Calculated properties

LDA (VWN) run on TaPtSSe3 in No. 156 finished: electronic density of states near the Fermi level (within about 0.2 eV) = 0.388 states/eV per atom
rVV10 run on MnGa4 in Im-3m, +3% shear strain between [110] and [001] (remark: not the ground state) finished: electronic density of states near the Fermi level (within about 0.2 eV) = 0.420 states/eV per atom, spin polarization near E_F = 49.46 %, maximum local spin moment = 0.672 μ_B, ΔE vs. the undeformed cell = 3.121 meV atom⁻¹, shear stress τ = 1.869 GPa; vs measured: MnGa4 (Im-3m): ordered moment = 0.8 μB (for Mn, at 1.5 K, by neutron powder diffraction, on a polycrystal)
WC run on Hf4C2GeZn in No. 187 finished: electronic density of states near the Fermi level (within about 0.2 eV) = 0.463 states/eV per atom
rVV10 run on Pt5Au in No. 65 finished: electronic density of states near the Fermi level (within about 0.2 eV) = 1.379 states/eV per atom
r2SCAN meta-GGA run on Ti2CrRu in No. 225 finished: electronic density of states near the Fermi level (within about 0.2 eV) = 0.785 states/eV per atom, mean magnitude of the group velocity on the Fermi surface = 3.507 10⁵ m/s, spin polarization near E_F = -76.91 %, maximum local spin moment = 2.578 μ_B
MS-B86bl run on In2Cu2BiSb in P-4m2 (remark: doubtful: the k-mesh, or the interpolation on it, may be too coarse) finished: electronic density of states near the Fermi level (within about 0.2 eV) = 0.505 states/eV per atom
DFT-LDA run on RuCoPbO6 in No. 149, -2.25% uniaxial deformation along [0001] finished: electronic density of states near the Fermi level (within about 0.2 eV) = 0.694 states/eV per atom, maximum local spin moment = 0.001 μ_B
r2SCAN+SOC run on Zr2WSi2 in No. 127 finished: electronic density of states near the Fermi level (within about 0.2 eV) = 0.272 states/eV per atom
rVV10 run on Co2NiGa3 in No. 123 finished: electronic density of states near the Fermi level (within about 0.2 eV) = 0.508 states/eV per atom
HISS run on Cu3CS4 in No. 121 (remark: doubtful: the average over energy may be far from the value at the Fermi level itself, and can even change the other way) finished: electronic density of states near the Fermi level (within about 0.2 eV) = 0.537 states/eV per atom
GGA-PBEsol run on Y4Hf3 in No. 139, under biaxial strain of +3% in the (001) plane, other dimensions fixed (remark: doubtful: the average over energy may be far from the value at the Fermi level itself, and can even change the other way) finished: electronic density of states near the Fermi level (within about 0.2 eV) = 1.704 states/eV per atom
GGA-PBEsol run on MoSTe in Imma finished: electronic density of states near the Fermi level (within about 0.2 eV) = 0.748 states/eV per atom
HSE06 hybrid DFT run on A15 Mo3Si in Pm-3n, -4.5% uniaxial strain along [001], other dimensions held (remark: doubtful) finished: electronic density of states near the Fermi level (within about 0.2 eV) = 0.353 states/eV per atom
BLYP run on Ni3AlS4 in No. 121 finished: electronic density of states near the Fermi level (within about 0.2 eV) = 0.873 states/eV per atom
HSE06 hybrid DFT run on CoFe5 in No. 38, +1.6% uniaxial deformation along [100] finished: electronic density of states near the Fermi level (within about 0.2 eV) = 0.420 states/eV per atom, spin polarization near E_F = -52.02 %, maximum local spin moment = 2.946 μ_B
r2SCAN meta-GGA run on BaLaTi2N5 in P4/mmm, on the lattice of BaLaTi2O5 finished: electronic density of states near the Fermi level (within about 0.2 eV) = 0.597 states/eV per atom, VRH shear modulus G = 82.91 GPa, isotropic Young's modulus in the Voigt–Reuss–Hill (VRH) scheme = 217.2 GPa, elastic stiffness constant C11 = 318.3 GPa, elastic stiffness constant C12 = 155.7 GPa, elastic stiffness constant C13 = 126.6 GPa
HSE06 hybrid DFT run on Mn4Pd5 in No. 139 (remark: not the ground state) finished: electronic density of states near the Fermi level (within about 0.2 eV) = 0.271 states/eV per atom, spin polarization near E_F = -14.22 %, maximum local spin moment = 4.373 μ_B
DFT-LDA run on ZrNbNi2Si4 in No. 99 finished: electronic density of states near the Fermi level (within about 0.2 eV) = 0.700 states/eV per atom
GGA-PBEsol run on Zr3TiC2Ge2 in No. 156 finished: electronic density of states near the Fermi level (within about 0.2 eV) = 0.368 states/eV per atom, VRH shear modulus G = 95.18 GPa, isotropic Young's modulus in the Voigt–Reuss–Hill (VRH) scheme = 237.4 GPa, elastic stiffness constant C11 = 268.4 GPa, elastic stiffness constant C12 = 84.27 GPa, elastic stiffness constant C13 = 109.0 GPa
WC run on In4N2PSb in No. 38 finished: electronic density of states near the Fermi level (within about 0.2 eV) = 0.178 states/eV per atom
WC run on MnFe2Al3 in No. 123 finished: electronic density of states near the Fermi level (within about 0.2 eV) = 0.976 states/eV per atom, spin polarization near E_F = -66.89 %, maximum local spin moment = 2.045 μ_B, magnetocrystalline anisotropy per atom (positive favours an easy axis over an easy plane) = 0.068 meV atom⁻¹, E_MCA/V (easy axis positive) = 0.915 MJ/m³, orbital moment of the most magnetic element = 0.054 μ_B
GGA-PBEsol run on TiMoTaC3 in No. 156, -1% uniaxial deformation along [0001] finished: electronic density of states near the Fermi level (within about 0.2 eV) = 0.392 states/eV per atom, ΔE vs. the undeformed cell = 1.442 meV atom⁻¹, axial stress under uniaxial loading (tensile positive) = -4.239 GPa
HSE06 hybrid DFT run on Rh2PbAs in No. 26, at the lattice parameters of Rh2GeAs finished: electronic density of states near the Fermi level (within about 0.2 eV) = 0.138 states/eV per atom
HSE06 hybrid DFT run on B11 TiAu, +1.6% axial strain along [001] at fixed cross-section finished: electronic density of states near the Fermi level (within about 0.2 eV) = 0.388 states/eV per atom, mean magnitude of the group velocity on the Fermi surface = 5.854 10⁵ m/s